## Cu1 Ge1 Zn1 in #216
HSE06 results
calculated energy gap: 0.00 eV

## Cu3 Rh2 in #166, ε_biax = +1.5% in the (0001) plane
optB88-vdW results
calculated energy gap: 0.00 eV

## rutile-type SiO2, uniaxial [100] strain of -3%
PBEsol results
calculated energy gap: 5.58 eV
experimental value: unstrained SiO2 (P42/mnm): optical gap = 8.75 eV (single crystal, 290 K, optical absorption threshold)

## Fr6H2BrCl3 in Cm, -3% biaxial strain in the (100) plane
HSE06 results
calculated energy gap: 3.55 eV

## Ca2 Ga1 Mg3 in #166
HSE06 results
calculated energy gap: 0.00 eV

## ordered Cd0.2Hg0.4Zn0.4Se in #160
HISS+SOC results
calculated energy gap: 1.08 eV

## In1 La2 N5 Sc2 in #160
r2SCAN results
calculated energy gap: 0.82 eV

## C1 Si5 in #156
HSE12s results
calculated energy gap: 0.00 eV

## O1 Sr1 in #194, in the BaO lattice
EV93 results
calculated energy gap: 2.61 eV
experimental value: unstrained O1 Sr1 (Fm-3m): band gap = 5.8 eV

## Pb3 S1 Se2 in #12
HISS results
calculated energy gap: 0.81 eV

## C1 Mo3 N3 Nb1 in #156
r2SCAN+SOC results
calculated energy gap: 0.00 eV

## Ga1 La3 Zn2 in #123, ε_biax = +0.75% in the (100) plane
rMS-RPBEl results
calculated energy gap: 0.00 eV

## As1 Ge1 Mg1 O8 Sb1 in #8
optB88-vdW results
calculated energy gap: 1.05 eV

## Mg2RuAl in P63/mmc
HSE06 results
calculated energy gap: 0.00 eV

## ordered InP0.2As0.8 in #119, ε_biax = +1.2% in the (001) plane
SOGGA11 results
calculated energy gap: 0.00 eV

## Sb4Si3GeS4 in I-42m
HSE06 results
calculated energy gap: 0.00 eV

## Pb3 S2 Se1 in #71
PBE0-1/3 results
calculated energy gap: 1.47 eV

## Ag3 Cu2 in #71, in the Au2Ag3 lattice
HSE06 results
calculated energy gap: 0.00 eV

## Sc2Ir3Ga in R-3m, on the lattice of Y2Ir3Ga
HSE06 results
calculated energy gap: 0.00 eV

## Ag1 Cu2 S4 Sb1 in #121
r2SCAN results
calculated energy gap: 0.00 eV

## MoNb2N3 in P63/mmc
vdW-DF3-opt2 results
calculated energy gap: 0.00 eV

## MnSeF in P3m1, +0.75% shear strain between [11-20] and [1-100]
HSEsol results
calculated energy gap: 0.00 eV

## Hg2 Se1 Te2 Zn1 in #44
mBJ results
calculated energy gap: 0.45 eV

## Ag1 F6 Na1 in #148, uniaxial [1-100] strain of +1%
M05-2X results
calculated energy gap: 7.26 eV